Computed values

When ThRhGe (space group Cmcm) is calculated with r2SCAN, the cell volume per atom is 21.4 Å3/atom.
We ran r2SCAN on Mg₃Fe₉Cr₄O₂₄ (space group P1, No. 1) and found that its maximum local magnetic moment is 3.71 μ_B, its μ_0M is 0.00 T and its energy change from FM to the most stable non-FM ordering is -209 meV per magnetic atom.
When PdPtBr4 (space group P41) is calculated with HSE06+D3, the total magnetic moment per atom is 0.00 Bohr magnetons per atom.
We ran HSE06 on CaGaSiN₃ (space group Cc, No. 9) and found that its E_form is -1.06 eV/atom.
We ran r2SCAN on HfNiH (space group Cmcm, No. 63) (element: H) and found that its avg. E_bind of H in the lattice is 0.30 eV/atom, its volume change upon hydrogen uptake relative to the hydrogen-free structure is 3.5 %, its energy of the fully H-extracted structure relative to competing phases is -76 meV/atom, its magnitude of the volume change on inserting all its H is 3.5 % and its average binding energy E_b of hydrogen is 0.30 eV.
We ran r2SCAN on Ni4ZnIn (space group Amm2) and found that its ρ is 9.31 g/cm3, its decomposition energy ΔE_d (compound minus competing phases) is 80 meV/atom, its cohesive energy of the solid is 3.83 eV/atom and its Fermi-level density of states is 0.67 per eV per atom.
When Ac₂CuTcO₆ (space group P2₁/c, No. 14) is calculated with r2SCAN+rVV10, the maximum local magnetic moment is 1.57 μ_B, the μ_0M is 0.00 T and the energy change from FM to the most stable non-FM ordering is -133 meV per magnetic atom.
We ran r2SCAN on V₅B₂As (space group I4/mcm, No. 140) and found that its ρ is 6.51 g/cm3, its decomposition energy ΔE_d (compound minus competing phases) is -55 meV/atom, its cohesive energy of the solid is 5.60 eV/atom and its Fermi-level density of states is 0.33 per eV per atom.
When V2FeBe3 (space group P63/mmc) (no spin) is calculated with r2SCAN, the ρ is 5.11 g/cm3, the cohesive energy of the solid is 4.35 eV/atom and the Fermi-level density of states is 0.75 per eV per atom.
We ran r2SCAN+rVV10 on BaSrPb (space group Pnma) and found that its cell volume per atom is 41.5 Å3/atom.
We ran optB86b-vdW on BaBi₂Sb (space group P3̄m1, No. 164) and found that its ρ is 8.68 g/cm3, its decomposition energy ΔE_d (compound minus competing phases) is 38 meV/atom and its Fermi-level density of states is 0.58 per eV per atom.
When LuCoB4 (space group Cmcm) is calculated with r2SCAN, the ρ is 8.64 g/cm3, the decomposition energy ΔE_d (compound minus competing phases) is 48 meV/atom, the cohesive energy of the solid is 6.22 eV/atom and the Fermi-level density of states is 0.24 per eV per atom.
When ReGaSi (space group P4/nmm, No. 129) is calculated with PBE, the total magnetic moment per atom is 0.00 Bohr magnetons per atom.
We ran PBE on Rb₃ScBr₆ (space group P3̄1c, No. 163) and found that its cell volume per atom is 44.1 Å3/atom.
When Mg₂Ni₃O₈ (space group R3m, No. 160) (spin polarization neglected) is calculated with r2SCAN+U, the cell volume per atom is 10.2 Å3/atom.
We ran PBE on LiFe₂O₂N (space group Cmc2₁, No. 36) and found that its maximum local magnetic moment is 2.84 μ_B, its μ_0M is 0.00 T and its energy change from FM to the most stable non-FM ordering is -539 meV per magnetic atom.
We ran BEEF-vdW on Os₂HfSn (space group Fm3̄m, No. 225) (compare: mixture) and found that its BEEF-vdW formation energy is -0.252 eV/atom, its standard deviation σ_BEEF of the formation energy E_f is 0.075 eV/atom, its ensemble spread of the energy of decomposition into competing phases is 74 meV/atom and its share of ensemble functionals that energetically favor it over the mixture of competing phases is 10 %.
When Mg₂FeH₄ (space group Cmcm, No. 63) is calculated with r2SCAN, the cell volume per atom is 9.0 Å3/atom.
We ran HSE06 on monoclinic Li2ZrO3 (space group C2/c) and found that its cell volume per atom is 10.1 Å3/atom.
When Sr₂InTaO₆ (space group P2₁/m, No. 11) is calculated with r2SCAN, the cell volume per atom is 13.5 Å3/atom. Experimentally, Sr2InTaO6 (C2/m) has a volume of 13.61 Å³/atom (diffraction).
When KMoCl3 (space group C2/c) is calculated with r2SCAN+U, the computed E_g (direct) is 3.29 eV.
When Sc₂ZrFe₆ (space group I4₁/amd, No. 141) is calculated with r2SCAN, the ρ is 6.49 g/cm3, the decomposition energy ΔE_d (compound minus competing phases) is -3 meV/atom, the cohesive energy of the solid is 4.84 eV/atom and the Fermi-level density of states is 0.22 per eV per atom.
We ran r2SCAN+U on K₂CrCl₄F₂ (space group C2/m, No. 12) and found that its cell volume per atom is 23.1 Å3/atom.
We ran HSE06 on La₄N₂Te₃ (space group Pnnm, No. 58) and found that its total magnetic moment per atom is 0.00 Bohr magnetons per atom.